Computed values

Mg2Y3Lu [P4/mmm] was studied in MACE-MPA-0 (machine-learned potential) (remark: without LO-TO splitting), where its top optical phonon equals 205 cm-1. Ga3AlP3Sb [Amm2] was studied in GFN1-xTB (tight binding) (remark: without LO-TO splitting), where its top optical phonon equals 407 cm-1. Within MACE-MPA-0 (machine-learned potential), MnZnSn2O6 [R3] (remark: without LO-TO splitting) is found to have a top optical phonon of 578 cm-1. Within DFT (r2SCAN), stannite-type Cu2HgGeS4 (+1% biaxial (110) strain at constant perpendicular cell length) (remark: without LO-TO splitting) is found to have a top optical phonon of 362 cm-1. Within DFT (r2SCAN), RbCaSbI6 [P312] (remark: without LO-TO splitting) is found to have a top optical phonon of 185 cm-1. Ti2InN [R-3m] was studied in DFT (r2SCAN) (remark: without LO-TO splitting), where its top optical phonon equals 576 cm-1. Heusler Co2FeSi (ε_[001] = -2.4%, uniaxial) was studied in DFT (PBEsol) (remark: without LO-TO splitting), where its top optical phonon equals 335 cm-1. Within DFT (r2SCAN), MnGaGe [P4/nmm] (ε_[100] = -2.4%, uniaxial) (remark: without LO-TO splitting) is found to have a top optical phonon of 265 cm-1. PdTe2 [P-3m1] (-2.25% uniaxial strain along [0001]) was studied in DFT-LDA (remark: without LO-TO splitting), where its top optical phonon equals 189 cm-1. Within vdW-DF-C09, BI3 (boron iodide) [P6_3/m] (remark: without LO-TO splitting) is found to have a top optical phonon of 670 cm-1. Cu2ZnSnS4 [I-42m] (+2.25% uniaxial strain along [100], other dimensions held) was studied in DFT (PBEsol) (remark: without LO-TO splitting), where its top optical phonon equals 332 cm-1. As measured, unstrained Cu2ZnSnS4 (I-4) has a highest zone-centre phonon of 352 cm⁻¹ (single crystal, polarised Raman scattering). NbCu [P4/mmm] was studied in HISS (remark: without LO-TO splitting), where its top optical phonon equals 231 cm-1.